First-principles data

PBE0 gives Fe2GaMn in Fm-3m a calculated energy gap of 0.00 eV.
MS2 predicts that CuNb3O8 in P21/c has a calculated energy gap of 0.78 eV. Experimentally, it has a band gap of 1.3 eV (300 K).
revPBE+D3 gives niobium(V) fluoride in C2/m a calculated energy gap of 4.91 eV.
PBE0 gives 1T-VSe2 in P-3m1 a calculated energy gap of 0.70 eV.
G₀W₀@HSE06 predicts that TbInO3 in P63cm (on the r2SCAN structure) (remark: 4f levels left out) has a calculated energy gap of 4.37 eV.
BLYP gives rock salt barium monoselenide a calculated energy gap of 2.18 eV. Experiment gives it a band gap of 3.58 eV.
HSE predicts that orthorhombic ZnGeN2 in Pna21 (on the r2SCAN structure) has a calculated energy gap of 3.25 eV. Experiment gives it a band gap of 3.42 eV (powder).
G₀W₀@HSE06 predicts that triclinic copper(II) tungstate in P-1 (with r2SCAN cell and atomic positions) has a calculated energy gap of 4.16 eV. In the lab, it shows a band gap of 2.25 eV.
r2SCAN+rVV10 predicts that hexaindium heptasulfide in P21/m has a calculated energy gap of 0.32 eV. As measured, it has a band gap of 0.64 eV (single crystal, electrical conductivity and Hall coefficient against temperature).
r2SCAN+D3 predicts that Li2Mo2O11Se2 in Pmn21 has a calculated energy gap of 2.69 eV.
PBE0 predicts that FeLa4S10Sb2 in Pbcm (with r2SCAN cell and atomic positions) has a calculated energy gap of 2.73 eV. As measured, FeLa4S10Sb2 (phase not stated) has an optical gap of 1.0 eV.
HSEsol predicts that F2S3SnSr2 in Pnma has a calculated energy gap of 3.21 eV. Measurements on F2S3SnSr2 (orthorhombic) find a band gap of 3.06 eV.
QSGW with the vertex predicts that Ba2InSbSe5 in Cmc21 (r2SCAN+rVV10 optimized structure) has a calculated energy gap of 1.91 eV. Measurements on it find a band gap of 1.92 eV (powder).
GGA-PBEsol predicts that In2Li2Se6Si in Cc has a calculated energy gap of 1.45 eV. Experimentally, In2Li2Se6Si (Cc) has a band gap of 2.54 eV (powder).
G₀W₀@HSE06 gives InNd4S9Sb in P43212 (with r2SCAN cell and atomic positions) (remark: 4f levels left out) a calculated energy gap of 3.72 eV. In experiments on InNd4S9Sb (tetragonal), the band gap is 2.12 eV.
r2SCAN0 predicts that cadmium monoantimonide in Pbca (r2SCAN+rVV10 optimized structure) has a calculated energy gap of 1.27 eV. Experimentally, CdSb (Pbca) has a band gap of 0.5 eV.
HSEsol gives magnesium chromite in Fd-3m a calculated energy gap of 4.63 eV. When MgCr2O4 (Fd-3m) is measured, the band gap is 3.47 eV (nanostructure, UV-vis absorbance).
G₀W₀@r2SCAN gives antimony telluride iodide in C2/m (r2SCAN+rVV10 optimized structure) a calculated energy gap of 1.40 eV. Experiment gives SbTeI (phase not stated) an optical gap of 1.25 eV (along c, light polarised E parallel to c).
r²SCAN gives NaSc(SeO3)2 in Pnma a calculated energy gap of 4.30 eV. Measurements on it find an optical gap of 5.5 eV (298 K, UV-vis diffuse reflectance).
an optimally tuned hybrid with spin-orbit coupling gives Ga4Se7Sn in Pc (r2SCAN+rVV10 optimized structure) a calculated energy gap of 3.02 eV. As measured, it has a band gap of 2.55 eV.
G₀W₀@r2SCAN gives γ-tungstic oxide (with r2SCAN cell and atomic positions) a calculated energy gap of 3.20 eV. When it is measured, the band gap is 2.8 eV (approximate).
HSE predicts that orthorhombic strontium dihydride has a calculated energy gap of 4.16 eV.
PBE+D3 predicts that KTP-type KTA has a calculated energy gap of 3.16 eV. As measured, KTiO(AsO4) (Pna21) has an optical gap of 3.22 eV (along b, polarized transmission).
HSEsol gives cubic strontium difluoride in Fm-3m a calculated energy gap of 9.06 eV.
DFT-LDA predicts that lithium fluoride has a calculated energy gap of 9.70 eV. Experimentally, it has a band gap of 13.6 eV (direct, at zone centre).
G₀W₀@r2SCAN, plus r2SCAN's shift by spin-orbit coupling gives CsNbB2O6 in Pmn21 (on the r2SCAN structure) a calculated energy gap of 5.80 eV.
r2SCAN with spin-orbit coupling gives tetragonal AuCl3Cs perovskite (r2SCAN+rVV10 optimized structure) a calculated energy gap of 0.53 eV.
RPBE predicts that cuprous nitride in Pm-3m has a calculated energy gap of 0.34 eV. In the lab, it shows a band gap of 1.75 eV.
HSE predicts that CeP12Ru4 in Im-3 (with r2SCAN cell and atomic positions) has a calculated energy gap of 0.33 eV. As measured, it has a band gap of 0.09 eV (filled skutterudite, resistivity).
CAM-B3LYP gives red lead (Pb3O4) (with r2SCAN cell and atomic positions) a calculated energy gap of 4.75 eV. Experimentally, it has a band gap of 2.14 eV (red lead).
G₀W₀@HSE06 gives zinc-blende GaSb in F-43m (on the r2SCAN+rVV10 structure) a calculated energy gap of 1.08 eV. In the lab, it shows a band gap of 0.7 eV (cubic, 300 K).
vdW-DF2 predicts that BiTeCl in P63mc has a calculated energy gap of 1.02 eV. Experimentally, it has a band gap of 0.7 eV (polar hexagonal layered, optical spectroscopy).